First-principles data

PBE run on silver subfluoride (Ag₂F), (11-20) face, 6.1-Å-thick slab finished: calculated bandgap = 0.00 eV [measured: bulk Ag2F (hexagonal, P-3m1): band gap 0 eV (a metal, no gap)]
PBEsol run on matlockite-type BaClF finished: unit cell dimension a = 4.359 Å, lattice parameter c = 7.188 Å, crystal density = 4.663 g/cm3, mean distance to the closest neighbouring atom = 2.815 Å, mean bond length at the Cl site for 18-fold coordination = 3.666 Å [measured: a = 4.394 Å, density 4.51 g/cm³ (tetragonal, 291 K)]
PBE run on orthorhombic Al₂O₅Si (Cmcm, no. 63), (001) face, 9.1-Å-thick slab (remark: doubtful: it includes the strain energy of another functional's geometry) finished: surface energy γ = 1.22 J m-2
PBE run on orthorhombic Ge₂TiV (Immm, no. 71), (100) face, 7.1-Å-thick slab finished: mean distance to the closest neighbouring atom = 2.568 Å, slab thickness between the outermost nuclei = 5.574 Å, shortest interatomic contact = 2.471 Å
PBE run on monoclinic AlN₅Sc₂Y₂ (Cm, no. 8) (remark: doubtful) finished: average high-frequency dielectric constant = 9.569, isotropically averaged refractive index n(λ → ∞) = 3.093
vdW-DF-cx run on rutile chromium(IV) oxide (P4₂/mnm, no. 136), (100) face, 8.9-Å-thick slab finished: density of states N(E) averaged over approximately E_F ± 0.2 eV = 0.377 states/eV per atom, spin polarisation near the Fermi level = 99.98 %, highest spin moment of any atom = 2.204 μ_B
AM05 run on HfSSe, neutral hafnium monovacancy (next to 4 S and 2 Se) in a sheet, 36-atom host supercell (remark: doubtful: the moment doesn't fit the electron count, so bands are partly filled on this k-mesh) finished: M_tot per cell = 1.521 μ_B, highest spin moment of any atom = 0.448 μ_B
PBE run on c-elemental silicon, (001) face, hydrogen-terminated film, 4.1 Å thick finished: ionization potential (IP) = 5.67 eV